First-principles data

Crystal; Symmetry; Case; observed; Theory; Remark; Result
Y2Hf3Zn2; R3m; Cd substituting for Zn (next to 4 Hf, 4 Y and 3 Zn), 1 in 8; -; r²SCAN; -; substitution energy 0.32 eV
HfTa4Nb5; P4/mmm; (101) surface, 9.7 Å film; -; HSE; doubtful: it includes the strain energy of another functional's geometry; surface formation energy 2.36 J/m2
HfTa2TiSe8; Cm; -; -; HSE06+D3(BJ); doubtful: it includes the strain energy of another functional's geometry; formation energy from the elements -1.12 eV/atom
tetragonal LaNiSiN; No. 129; -; -; GGA-PBEsol; -; minimum optical phonon frequency ω_min at the Γ point (imaginary modes negative) 109.9 cm-1
tetragonal Cs5AuO2Se; No. 123; neutral Au antisite on the Se site, 36-atom cell; -; r2SCAN+D4; -; "total spin magnetic moment of the cell 1 μ_B; largest local spin magnetic moment μ_spin 0.062 μ_B"
antiferroelectric PbZrO3; -; Ag substitutional on Pb (8-fold site), 1 in 8; -; r²SCAN; -; substitution energy 3.23 eV
Hf2TiRh2NiAl3; Amm2; -; -; mBEEF; -; average DOS within approximately ±0.4 eV of the Fermi level 0.486 states/eV per atom
orthorhombic Y2ZnAl; No. 38; -; -; DFT-LDA; -; average DOS within approximately ±0.4 eV of the Fermi level 1.046 states/eV per atom
tetragonal MoCuAl4; No. 123; (1 0 1) surface, 16.9 Å film; -; GGA-PBEsol; -; work function φ 4.36 eV
orthorhombic CsRbPdSe2; No. 44; (1 0 0) surface, 3.8 Å film; -; GGA-PBEsol; doubtful: the gap is so narrow that the bands may be crossed or inverted; calculated bandgap 0.05 eV
tetragonal UCu2Si2; No. 139; -; ordered moment = 2 μB (for U, neutron powder diffraction); BEEF-vdW; -; "average DOS within approximately ±0.4 eV of the Fermi level 1.087 states/eV per atom; spin polarisation of the electronic states near the Fermi level 70.60 %; largest local spin magnetic moment μ_spin 2.237 μ_B"
rhombohedral InAl4As4Sb; No. 160; -; -; GGA-PBEsol; -; "calculated largest energy gap near the Fermi level 0.524 eV; calculated energy separation between the highest filled and lowest empty states 0.524 eV"